| Crystal | Symmetry | Case | experimental value | Functional | Result |
|---|---|---|---|---|---|
| trigonal zinc cadmium selenide ZnCd2Se3 | P3m1 | -1% uniaxial deformation along [0001] | unstrained ZnCd2Se3 (alloy, P63mc): band gap 1.99 eV (295 K, photoluminescence) | RS-DDH | computed electronic band gap 1.7 eV |
| orthorhombic magnesium cadmium mercury selenide Mg2Cd2HgSe5 | Imm2 | - | - | PBEsol | V/N 27 Å³ per atom |
| Sb2S2Te | R3m | - | - | LDA | formation energy -0.3 eV per atom |
| BiSbIn2O6 | Pmn21 | -1% uniaxial strain along [001] | - | optB88-vdW | total energy per atom referenced to zero strain 0.567 meV atom⁻¹; uniaxial stress (+ tensile, − compressive) -1.258 GPa |
| Ge5SSeTe3 | Cm | - | - | PBEsol | lattice parameter a 7.229 Å; unit-cell edge length b 4.048 Å; unit-cell parameter c 16.52 Å; theoretical density 5.936 g cm⁻³; average nearest-neighbor distance ⟨d_NN⟩ 2.673 Å; cell angle beta (conventional cell) 97.33 deg |
| monoclinic AlIn2P2Sb | Cm | - | - | PBEsol | Voigt–Reuss–Hill shear modulus 30.79 GPa; polycrystalline Young's modulus (Hill) 79.28 GPa; polycrystalline Poisson's ratio ν (Hill average) 0.288; empirically predicted hardness H_V 4.649 GPa; polycrystalline P-wave velocity 4.712 km s⁻¹ |
| orthorhombic PtSi | Pnma | -2% uniaxial strain along [001] | - | HSE06 | density of electronic states g(E) within roughly 0.2 eV on either side of the Fermi level 0.176 states/eV per atom; total energy per atom referenced to zero strain 3.404 meV atom⁻¹; uniaxial stress (+ tensile, − compressive) -3.920 GPa |
| hexagonal calcium gold antimonide CaAuSb | P6_3mc | +1.2% uniaxial deformation along [1-100] | - | r2SCAN | density of electronic states g(E) within roughly 0.2 eV on either side of the Fermi level 0.038 states/eV per atom; total energy per atom referenced to zero strain 1.057 meV atom⁻¹; uniaxial stress (+ tensile, − compressive) 1.129 GPa |